DFT results

LiIO3 (lithium iodate) (space group No. 173) by revPBE → cell volume per atom 15.6 A^3/atom [experimental value: volume 13.44 Å³/atom (diffraction)]
spinel cadmium chromium sulfide by DFT (PBE) → low-frequency dielectric constant 13.4 [experimental value: static permittivity 9.79 (spinel, 300 K)]
beta-triniobium octabromide by BLYP (remark: it relaxed far from the starting structure) → formation enthalpy -0.97 eV/atom
millerite (nickel(II) sulfide) by PBE+D3 (remark: D3 may have made this false) → length of lattice vector a 9.457 Å, length of lattice vector c 3.111 Å [experimental value: a = 9.611, c = 3.151 Å (millerite)]
Bi2Hg3S2Cl8 (space group C2/m), on the r2SCAN+rVV10 structure by QSGW with the vertex → theoretical band gap 4.98 eV [experimental value: optical gap 3.26 eV (at an unstated temperature, by optical measurement)]
Tl4Ta2S11 (space group No. 2) by DFT (PBE) → cell volume per atom 28.6 A^3/atom [experimental value: volume 25.74 Å³/atom (diffraction)]
ErFeO3 orthoferrite by r2SCAN+D4 → cell volume per atom 10.9 A^3/atom [experimental value: volume 11.15 Å³/atom (diffraction)]
half-Heusler HfCoSb by RPBE → bulk elastic modulus 132 GPa
hexagonal Ce3Al by r2SCAN meta-GGA → cohesive energy 4.12 eV/atom
Mn3Sn (space group No. 194) by optB88-vdW (remark: in its own antiferromagnetic order) → net magnetic moment μ 0.00 μ_B/atom
La4Cu6MnS10 (space group No. 2) by optB86b-vdW → cell volume per atom 19.0 A^3/atom [experimental value: volume 19.36 Å³/atom (diffraction)]
rock-salt calcium sulfide (space group No. 225), cell and ions relaxed in r2SCAN+rVV10 by r2SCAN meta-GGA (remark: of the electrons alone, at long wavelengths) → index of refraction 2.15, birefringence 0.000